Computed values

Calculations on the (110) surface of NbO [Pm-3m] (6.9 Å film) with GGA-PBEsol yield a computed energy gap of 0.00 eV. When bulk NbO (Pm-3m) is measured, the band gap is 0 eV (a metal, no gap).
Calculations on Te_Br in a sheet of TiBr3 (x_Te = 4.17%) with GGA-PBE yield a thickness d from the bottommost to the topmost atom of 3.503 angstrom, a ⟨d⟩ from the doped site to its 2 NNs of 2.632 angstrom and an areal strain based on area per atom of 0.507 %.
With PBE+D3(BJ), we obtain for Pd2Te2SeS [P3m1] an a-axis lattice constant of 3.875 angstrom and a unit-cell edge length c of 19.14 angstrom.
With GGA-PBE, we obtain for TaMoO4 [P21/c] a heat of formation of -2.10 eV atom⁻¹.
With LDA+U, we obtain for Cu_i⁰ in tetragonal BaWO4 (24-atom supercell) (remark: doubtful) a net μ_spin per cell of 0.482 Bohr magnetons and a highest spin moment of any atom of 0.126 Bohr magnetons.
With r²SCAN, we obtain for 3R-CaSi2 (10-11) [R-3m] (16.1 Å thick) a work function φ of 3.92 eV.
With HSE, we obtain for BC8 C a computed largest energy gap near the Fermi level of 3.678 eV and a computed HOMO-LUMO energy gap ΔE_HL of 3.678 eV. Experiment gives C (diamond, Fd-3m) a band gap of 5.45 eV (undoped).
Calculations on Ni2Cu (11-20) [P-3m1] (3.8 Å thick) with MEAM (force field) yield a surface energy per unit area of 1.73 J/m^2.
With GGA-PBEsol, we obtain for Vac_Cd⁰ in Mg2CdZnO4 [P3m1] (supercell size: 32 atoms, reference: pure elements) a defect formation enthalpy ΔH_f of 4.80 eV.
Calculations on Vac_Cd⁰ in MgCdSSe [P3m1] (36-atom supercell) with GGA-PBE (remark: doubtful: the moment doesn't fit the electron count, so bands are partly filled on this k-mesh) yield a computed largest energy gap near the Fermi level of 1.449 eV and a computed HOMO-LUMO energy gap ΔE_HL of 0.000 eV.
With GGA-PBE, we obtain for Cu (001) [Fm-3m] (8.9 Å thick) a work function φ of 4.51 eV. In experiments on the (001) surface of Cu (Fm-3m), the work function is 4.6 eV (single crystal, (001) face).
Calculations on Pt2Ni2GeSi (11-20) [P3m1] (5.9 Å thick) with GGA-PBEsol yield a density of states within about 0.2 eV of the Fermi energy of 0.685 states/eV per atom.
With GGA-PBEsol, we obtain for the (110) surface of CrB4 [Immm] (4.9 Å film) a computed energy gap of 0.00 eV.
Calculations on Bi3SbSTe5 [P1] with PET-OMat-S+D3(BJ) (machine-learned potential) yield a volume of 32.3 A^3/atom.
Calculations on PbCdSeTe [R3m] with r²SCAN yield an a-axis lattice constant of 4.329 angstrom, a unit-cell edge length c of 21.20 angstrom, a crystal density of 7.618 g/cm³, an average nearest-neighbor distance of 2.987 angstrom and a minimum nearest-neighbour distance of 2.898 angstrom.
With DFT-LDA, we obtain for In_S⁰ (site 1 of 2) in In4TeSeS2 [P3m1] (supercell size: 32 atoms, reference: pure elements) (remark: doubtful: it includes the strain energy of another functional's geometry) a defect formation enthalpy ΔH_f of 2.57 eV.
With PBE+D4, we obtain for a sheet of LaBiO2I2 [P4mm] (2 layers) a computed energy gap of 1.28 eV.
Calculations on the (001) surface of Mn2Fe3 [Immm] (18.8 Å film) with GGA-PBE (remark: doubtful) yield an average nearest-neighbor distance of 2.433 angstrom, a film thickness t from the outermost nuclear positions of 17.30 angstrom and a minimum nearest-neighbour distance of 2.353 angstrom.
Calculations on β-Ge3N4 (0001) [P6_3/m] (7.7 Å thick) with GGA-PBE yield an ionization energy of 6.03 eV.
Calculations on CuSn4AuBi4 (100) [C2] (6.6 Å thick) with r²SCAN (remark: doubtful: it includes the strain energy of another functional's geometry) yield a surface energy per unit area of 0.31 J/m^2.
Calculations on rock-salt HfN with GGA-PBE yield a heat of formation of -1.75 eV atom⁻¹. In experiments on it, the formation enthalpy is -88.2 kcal/mol (B1, 298 K).
With GGA-PBEsol, we obtain for Vac_Ga⁰ in cubic GaP (32-atom supercell) (remark: doubtful: the moment doesn't fit the electron count, so bands are partly filled on this k-mesh) a net μ_spin per cell of 1.889 Bohr magnetons and a highest spin moment of any atom of 0.150 Bohr magnetons.
Calculations on Vac_W⁰ in WGe2 [I4/mmm] (27-atom supercell) with GGA-PBE yield a density of states within about 0.4 eV of the Fermi energy of 0.252 states/eV per atom.
With MACE-MPA-0 (machine-learned potential), we obtain for Sb_Te in zinc-blende BeTe (on 1 of 16 sublattice sites) a substitution energy E_sub of 1.63 eV.